Calculated properties

compound  symmetry  case  method  remark  result  experiment
orthorhombic Fe2Co3Pt intermetallic  Cmmm  -  revPBE  -  electronic DOS in a window of about ±0.2 eV centered on the Fermi energy 0.814 states/eV per atom; spin polarization near the Fermi level -63.55 %; largest atomic spin magnetic moment 2.758 μB  -
tetragonal SiGe  I-4m2  -  PBEsol  -  lattice parameter a 3.926 Å; unit cell dimension c 16.59 Å; ρ 3.925 g/cc; nearest-neighbor distance averaged over all atoms 2.391 Å; shortest bond length from Si to its first coordination sphere 2.371 Å; longest Si bond length in the first coordination shell 2.399 Å  -
AgScSe2  R-3m  -  PBE  -  ρ 5.790 g/cc; nearest-neighbor distance averaged over all atoms 2.778 Å; lattice parameter a 3.949 Å; unit cell dimension c 19.80 Å; minimum distance from Ag to any other atom 2.893 Å  AgScSe2 (orthorhombic, AgErSe2 type, P212121): density = 5.33 g/cm³ (X-ray density)
epsilon-FeSi  P213  -1.6% uniaxial strain along [111]  HSE03  doubtful: the step to a band edge, which was taken from another method's bands, may not hold here  computed E_g^dir 1.285 eV  unstrained FeSi (cubic FeSi (B20), P213): smallest direct gap = 0.07 eV (single crystal, 7 K, spectroscopic ellipsometry)